[SevenNet-l3i5 (machine-learned potential)] MoSi2-type AlAu₂: volume = 17 Å³/atom
[HSE06@PBE] PbCaHf2O6 (space group Pmm2): calculated band gap = 4.6 eV
[r2SCAN+SOC] antiperovskite Sc₃InN (space group Pm3̄m, No. 221): density of states within about 0.2 eV of the Fermi level = 0.458 states/eV per atom
[DFT (r2SCAN)] Sc₂In₂AlN₅ (space group C2/m, No. 12): lattice constant a = 10.59 Å, lattice constant b = 3.184 Å, lattice constant c = 7.773 Å, density = 6.087 g/cm³, mean distance to the nearest neighbour = 2.181 Å, β of the conventional cell = 119.9 °
[PBE+D3(BJ)] WMo₂ReS₈ (space group Pmm2, No. 25), under uniaxial strain of -0.75% in the [001] direction: longest distance from W to its first shell of neighbours = 2.403 Å, mean transverse strain = 0.137 %
[HSE06@PBE] GeSiS4 (space group I-4), +2% biaxial strain in the (001) plane: calculated smallest direct gap = 3.751 eV
[PET-OMAD-S (machine-learned potential)] WMo₃ (space group Cmmm, No. 65), under uniaxial strain of -3% in the [010] direction: energy relative to the unstrained cell = 11.52 meV/atom, uniaxial stress, positive in tension = -7.975 GPa
[PBE+U] Gd2FeGa7 (space group P4mm): volume = 19 Å³/atom
[DFT (PBEsol)] tetragonal AgGaS₂, under an applied pressure of 1 GPa (remark: without LO-TO splitting): highest zone-center phonon frequency = 359 cm-1; vs lab value: AgGaS2 (I-42d) at ambient pressure: highest zone-centre phonon 368.3 cm⁻¹ (E(TO) mode)
[PET-MAD-S 1.6 (machine-learned potential)] SnGe₃Si₁₂ (space group R3m, No. 160), +1.5% (0001) biaxial strain: volume = 22 Å³/atom
[DFT (PBE)] MnFe₄Pt₂Ni₃ (space group P4mm, No. 99): density = 11.08 g/cm³, mean distance to the nearest neighbour = 2.564 Å, lattice constant a = 2.662 Å, lattice constant c = 17.85 Å, mean distance from the Pt site to its 12 nearest neighbours = 2.688 Å
[GW (G₀W₀@PBEsol)] wurtzite GaAs (space group P6₃mc, No. 186): calculated band gap = 1.2 eV; vs lab value: GaAs (sphalerite, F-43m): band gap 1.43 eV (at Γ)